Q: What does PBE give for defect chalcopyrite HgGa2S4 (I-4) (+2% uniaxial strain along [001], other dimensions held)?
A: The computed smallest valence-to-conduction band gap at the same k-point is 1.530 eV.
As measured, unstrained HgGa2S4 (I-4) has a smallest direct gap of 2.84 eV.

Task: estimate the PBE+D3 result for NaLaSn2O6 (P4/mmm).
Answer: conduction-band effective mass 0.18 m₀

Task: estimate the WC result for rhombohedral MgGeN2 (R3m) (biaxially strained by -0.8% in the (0001) plane).
Answer: mean atomic volume 12.1 Å3/atom

Task: estimate the PBE+U result for monoclinic MnCr2Cd2O8 (Cm).
Answer: ΔHf -1.68 eV per atom

Q: What does HSE06@PBE give for Lu2CdS4 (Fd-3m) (-0.8% biaxial strain in the (001) plane)?
A: The computed smallest valence-to-conduction band gap at the same k-point is 2.149 eV.
Experiment gives unstrained Lu2CdS4 (Fd-3m) a band gap of 2.5 eV (powder, 300 K, optical).

Task: estimate the r2SCAN result for orthorhombic V3NbC2N2 (Pmm2) (remark: doubtful: it includes the strain energy of another functional's geometry).
Answer: ΔHf -0.76 eV per atom

Task: estimate the rev-vdW-DF2 result for trigonal Ga3B3N5As (P3m1) (biaxially strained by -0.75% in the (0001) plane).
Answer: mean density of states in a window of roughly ±0.4 eV centred on EF 0.128 states/eV per atom, strain energy 1.734 meV per atom and mean biaxial stress (tension positive) -3.390 GPa

Q: What does PBE give for monoclinic Al3In3As2Sb4 (Cm)?
A: The ΔHf is -0.15 eV per atom.